{"formula": "BeB2", "sg": "Cmcm", "xc": "r²SCAN", "volume per atom [Å3/atom]": 8}
{"formula": "Ta2PbO6", "sg": "#160", "xc": "r²SCAN", "volume per atom [Å3/atom]": 14}
{"formula": "SnNiTa", "sg": "#216", "xc": "GGA-PBE", "volume per atom [Å3/atom]": 18}
{"formula": "ZrBaF6", "sg": "#148", "xc": "r²SCAN", "volume per atom [Å3/atom]": 15, "expt.": "ZrBaF6 (Cmme): volume = 15.02 Å³/atom (293 K, diffraction)"}
{"formula": "MnNiYLaO6", "sg": "#2", "xc": "r²SCAN", "volume per atom [Å3/atom]": 11}
{"formula": "Ag2BaTe2", "sg": "#62", "xc": "r2SCAN+rVV10", "volume per atom [Å3/atom]": 30}
{"formula": "MnZnY2O6", "sg": "#14", "xc": "r2SCAN+U", "volume per atom [Å3/atom]": 11}
{"formula": "ScLaOSe2", "sg": "#62", "xc": "r2SCAN+rVV10", "volume per atom [Å3/atom]": 22}
{"formula": "Mg3CoO4", "sg": "Pm-3m", "xc": "r2SCAN+U", "volume per atom [Å3/atom]": 9}
{"formula": "Bi2SnCa3Li4", "sg": "#107", "xc": "r2SCAN+rVV10", "volume per atom [Å3/atom]": 24}
{"formula": "ReLu2O5", "sg": "#12", "xc": "r²SCAN", "volume per atom [Å3/atom]": 13}
{"formula": "ThBeO3", "sg": "#167", "xc": "r²SCAN", "volume per atom [Å3/atom]": 14}
{"formula": "FeCuYBaO5", "sg": "#99", "xc": "r²SCAN", "volume per atom [Å3/atom]": 13}
{"formula": "Mn2NaF7", "sg": "#15", "xc": "GGA-PBE", "volume per atom [Å3/atom]": 15}
{"formula": "KB2F7", "sg": "#166", "xc": "PBE0", "volume per atom [Å3/atom]": 22}
{"formula": "GaLu3O6", "sg": "#36", "xc": "r²SCAN", "volume per atom [Å3/atom]": 12}
{"formula": "AlH3F6", "sg": "#182", "xc": "GGA-PBE", "volume per atom [Å3/atom]": 12}
{"formula": "Mo3Sc2Si4", "sg": "#62", "xc": "r²SCAN", "volume per atom [Å3/atom]": 16}
{"formula": "TaBaS3", "sg": "#194", "xc": "GGA-PBE", "volume per atom [Å3/atom]": 24, "expt.": "volume = 23.31 Å³/atom (diffraction)"}
{"formula": "OsMoNb2", "sg": "#225", "xc": "r²SCAN", "volume per atom [Å3/atom]": 16}
{"formula": "Si2B11O10S7", "sg": "#2", "xc": "r2SCAN+rVV10", "volume per atom [Å3/atom]": 13}
{"formula": "Heusler InCu2Sc", "sg": "#225", "xc": "r²SCAN", "volume per atom [Å3/atom]": 16, "expt.": "volume = 16.09 Å³/atom (diffraction)"}
{"formula": "Ga2ZrTe4", "sg": "P-3m1", "xc": "r²SCAN", "volume per atom [Å3/atom]": 32}
{"formula": "Al2ZnPd2", "sg": "#164", "xc": "r²SCAN", "volume per atom [Å3/atom]": 16}
{"formula": "Sn3Al3Yb2", "sg": "#47", "xc": "r²SCAN", "volume per atom [Å3/atom]": 22}
{"formula": "dolomite-type MgCdC2O6", "xc": "r²SCAN", "volume per atom [Å3/atom]": 10, "expt.": "volume = 10.30 Å³/atom (diffraction)"}
{"formula": "GaCo2Ca2Si3", "sg": "#38", "xc": "r²SCAN", "volume per atom [Å3/atom]": 17}
{"formula": "Co2Si2O7", "sg": "#162", "xc": "r²SCAN", "volume per atom [Å3/atom]": 11}
{"formula": "NbBaLiSe4", "sg": "#82", "xc": "GGA-PBE", "volume per atom [Å3/atom]": 31}
{"formula": "InSb-I", "xc": "r²SCAN", "volume per atom [Å3/atom]": 35, "expt.": "volume = 33.85 Å³/atom (diffraction)"}
{"formula": "C2N2S2", "sg": "#5", "xc": "r2SCAN+D4", "volume per atom [Å3/atom]": 20}
{"formula": "BaBr2·2H2O", "sg": "#15", "xc": "r²SCAN", "volume per atom [Å3/atom]": 16}